{"compound": "CaFe2O4-type CaCo2O4", "method": "GGA-PBEsol", "ΔHf [eV per atom]": -1.73}
{"compound": "MnCu2", "space_group": "Pnma", "system": "+1.5% uniaxial strain along [100]", "method": "GGA-PBE", "mean atomic volume [Å3/atom]": 12.6}
{"compound": "NbP (niobium monophosphide)", "space_group": "I41md", "system": "at 7.5 GPa", "method": "LAK", "computed VBM–CBM gap [eV]": 0.00, "observed": "NbP (I41md) at ambient pressure: band gap = 0 eV (a metal, no gap)"}
{"compound": "ZrTi2VSi4", "space_group": "Pmm2", "method": "GGA-PBEsol", "mean atomic volume [Å3/atom]": 15.0}
{"compound": "WSSe", "system": "atomically thin sheet, +4% uniaxial strain along a shortest lattice vector, other dimensions held", "method": "HSE06@PBE", "CBM depth below vacuum [eV]": 3.75}
{"compound": "SrPtAs", "space_group": "P63/mmc", "method": "PET-OMat-S (machine-learned potential)", "remark": "without LO-TO splitting", "maximum zone-center phonon frequency (no LO-TO splitting) [1/cm]": 202}
{"compound": "FeBr2 (iron dibromide)", "system": "atomically thin sheet, +1% biaxial strain in its plane", "method": "GGA-PBEsol", "density of electronic states g(E) within roughly 0.2 eV on either side of the Fermi level [states/eV per atom]": 0.894, "spin polarisation near the Fermi level [%]": -100, "maximum local spin moment [μ_B]": 3.456, "energy difference ΔE with respect to the unstrained lattice [meV atom⁻¹]": 1.121, "mean normal membrane stress (tension positive) [N/m]": 0.488}
{"compound": "TiTa4NbC6", "space_group": "Cm", "system": "-4.5% uniaxial strain along [010]", "method": "PET-OMAD-S (machine-learned potential)", "energy difference ΔE with respect to the unstrained lattice [meV atom⁻¹]": 27.36, "uniaxial stress (tension positive) [GPa]": -18.72}
{"compound": "PbAl2HfO6", "space_group": "P4/mmm", "method": "MACE-MPA-0 (machine-learned potential)", "lowest zone-center optical phonon frequency (negative if imaginary) [1/cm]": -188.1}
{"compound": "CrFeCo3Cu3", "space_group": "P-4m2", "method": "GGA-PBEsol", "density of electronic states g(E) within roughly 0.2 eV on either side of the Fermi level [states/eV per atom]": 1.052, "spin polarisation near the Fermi level [%]": 0.93, "maximum local spin moment [μ_B]": 2.730}
{"compound": "L12 NbRu3", "system": "at 10 GPa", "method": "r2SCAN+rVV10", "density of electronic states g(E) within roughly 0.2 eV on either side of the Fermi level [states/eV per atom]": 0.995, "Fermi-surface average of vF [10⁵ m/s]": 5.407}
{"compound": "Pt", "space_group": "Fm-3m", "method": "GGA-PBE", "mean atomic volume [Å3/atom]": 15.6, "observed": "volume = 15.08 Å³/atom (diffraction)"}